Computed values

(010)-oriented orthorhombic YSc3InN5 surface (Imm2, #44), 9.2 Å slab by MACE-MPA-0 (machine-learned potential) => specific surface energy 1.1 J m⁻²
tetragonal NaLiAsPN4 (I-4, #82), O_i⁰ defect, relative to the pure elements, supercell of 32 atoms by DFT-PBE (remark: doubtful: it includes the strain energy of another functional's geometry) => ΔE_f 1.1 eV
orthorhombic Ga3PSb2 (Imm2, #44) by DFT-r2SCAN => theoretical minimum vertical band gap 0.494 eV
Si3Ge7 (R3m), neutral Si interstitial, 40-atom cell by DFT-PBE (remark: doubtful) => total spin moment per cell 0.222 μ_B, maximum local spin moment 0.035 μ_B
(100)-oriented monoclinic TiVGeSi3 surface (C2, #5), 8.3 Å slab by MACE-MPA-0 (machine-learned potential) => specific surface energy 1.6 J m⁻²
hexagonal Ba5Al5Pb (P-6m2, #187) by DFT-PBE => a-axis length 6.095 Å, unit-cell parameter c 11.22 Å; vs experimental value: a = 6.069, c = 11.12 Å (diffraction)
(11-20)-oriented trigonal Al2AsSb surface (P3m1, #156), 4.2 Å slab by HSEsol => E_vac − E_CBM 3.6 eV
magnesium oxide (MgO), V_Mg⁰ defect, 32-site supercell by DFT-PBE => total spin moment per cell 1.932 μ_B, maximum local spin moment 0.150 μ_B
InBi, (110) film, about 10 Å thick, with P for the outermost Bi by DFT-PBE => average distance from each atom to its closest neighbor 2.707 Å, height difference Δz between the highest and lowest atoms 6.852 Å, minimum distance d_min from a substitution site to any atom in the rest of the slab 2.567 Å
(001)-oriented tetragonal In3GaBi4 surface (I-42m, #121), 9.8 Å slab by optB88-vdW (remark: doubtful) => DOS near E_F (about ±0.2 eV) 0.188 states/eV per atom
trigonal Ti3Nb3Al2C4 (P3m1, #156) by DFT-PBEsol => a-axis length 3.093 Å, unit-cell parameter c 18.60 Å
monoclinic GaAl5Sb6 (Pm, #6) by DFT-PBE (remark: doubtful: it includes the strain energy of another functional's geometry) => ΔE_f -0.2 eV atom⁻¹